Crystal  Space group  Case  Method  Result  experiment
triclinic C20H17N3O3  P1, #1  external pressure of 1 GPa  rVV10  maximum first-shell H–neighbour separation r_max 1.101 angstrom; volume strain εV -5.815 %  -
kesterite-type Cu2ZnSnS4  -  (110) biaxial strain, ε = +0.8%  PET-OMat-S (machine-learned potential)  volume 21 Å³ per atom  unstrained Cu2ZnSnS4 (I-4): volume = 20.02 Å³/atom (293 K, diffraction)
SrBi2NbO6  R3  -  SCAN  reflectance at 589 nm 16.12 %; n(589 nm) 2.259; optical extinction coefficient at a wavelength of 589 nm 0.390; n(193 nm) 1.885; optical extinction coefficient at a wavelength of 193 nm 1.720  -
tetragonal RuCo2AlC  P4/mmm, #123  -  PBEsol  lowest Γ-point phonon frequency excluding acoustic modes (imaginary reported as negative) 155.2 cm⁻¹  -